Calculated properties

crystal  symmetry  expt.  method  remark  result
SrB₆ (strontium boride)  Pm-3m, No. 221  a = 4.193 Å  HSE06  -  a 4.182 angstrom
CeRh₃  Pm-3m, No. 221  volume = 16.28 Å³/atom (diffraction)  PET-OMat (a learned potential that was trained on PBE), at its own relaxed structure and not DFT's  -  cell volume per atom 17 Å^3/atom
rutile iridium(IV) oxide  -  formation enthalpy = -242 kJ/mol  HSE06  -  formation energy per atom -0.8 eV atom⁻¹
LiCaAlF₆ (lithium calcium hexafluoroaluminate)  P-31c, No. 163  a = 5, c = 9.65 Å (single crystal)  optB88-vdW  -  a 5.026 angstrom; cell parameter along the c axis 9.635 angstrom
ferroelectric lithium metatantalate  -  a = 5.154, c = 13.784 Å (298 K, melt Ta/Li ratio 1.000)  HSE06  -  a 5.138 angstrom; cell parameter along the c axis 13.789 angstrom
Heusler GaNi₂Ti  -  -  PBE  -  spin contribution to the Ni magnetic moment 0.00 μB; spin contribution to the Ti magnetic moment 0.00 μB
zinc-blende CuCl  F-43m  shear modulus = 8.9 GPa, Young's modulus = 24.8 GPa, Poisson's ratio = 0.396 (zincblende, Hill average from single-crystal stiffnesses, ultrasonic pulse), C11 = 45.4 GPa (cubic, single crystal, 298 K), C12 = 36.3 GPa (sphalerite)  MS2  -  orientation-averaged shear modulus G 8.01 GPa; E (polycrystalline average) 22.9 GPa; Poisson's ratio (polycrystalline average) 0.430; C11 61.2 GPa; C12 51.2 GPa; C13 51.2 GPa
zircon-type dysprosium orthovanadate  -  -  rev-vdW-DF2  -  formation energy per atom -3.2 eV atom⁻¹
ClMoNa₃O₄  P4/nmm, No. 129  -  LDA  -  formation energy per atom -2.2 eV atom⁻¹
Cs₃Sb₂I₉ (caesium antimony iodide)  P-3m1, No. 164  -  PBE  -  formation energy per atom -0.9 eV atom⁻¹
β-silver monoiodide  -  volume = 34.03 Å³/atom (diffraction)  r²SCAN+rVV10  -  cell volume per atom 35 Å^3/atom
A15 triniobium aluminide  -  formation enthalpy = -77 kJ/mol (powder, 298 K, Knudsen effusion vapour pressure)  revPBE  -  formation energy per atom -0.2 eV atom⁻¹
AgGeYb  P-62m, No. 189  -  PBEsol  -  bulk modulus K 80 GPa
EuO (europous oxide)  Fm-3m, No. 225  ordered moment = 6.9 μB (rock salt, for Eu)  LAK  -  spin contribution to the Eu magnetic moment 6.73 μB
β-cadmium tellurite  Pnma, No. 62  volume = 14.95 Å³/atom (293 K, diffraction)  PBEsol  -  cell volume per atom 15 Å^3/atom
Cs₂PdSe₈  I4₁/acd, No. 142  -  AM05  -  formation energy per atom -0.5 eV atom⁻¹
half-Heusler PtSnTi  F-43m, No. 216  a = 6.16 Å (diffraction)  vdW-DF-cx  -  a 6.163 angstrom
CsCl-type LaAg  Pm-3m  -  rVV10  -  formation energy per atom -0.3 eV atom⁻¹
KH3Se2O6  Pbcn  optical gap = 4.9 eV (single crystal, 298 K, approximate value, optical absorption edge)  PBE0  -  calculated minimum vertical gap between the valence and conduction bands 7.24 eV
orthorhombic calcium dichloride  Pnnm, No. 58  formation enthalpy = -795.4 kJ/mol (quoted from a thermochemical compilation)  BLYP  -  formation energy per atom -2.6 eV atom⁻¹
luberoite (Pt₅Se₄)  -  formation enthalpy = -265.4 kJ/mol (298 K)  OFR2  -  formation energy per atom -0.4 eV atom⁻¹
BiSbSe₂Te  R3m, No. 160  -  r²SCAN0  -  formation energy per atom -0.3 eV atom⁻¹
GeLi₂PbS₄  I-42m, No. 121  -  LAK  -  formation energy per atom -1.0 eV atom⁻¹
Tl₃AsSe₃ (thallium arsenic selenide)  R3m, No. 160  -  BLYP  it relaxed far from the starting structure  formation energy per atom -0.4 eV atom⁻¹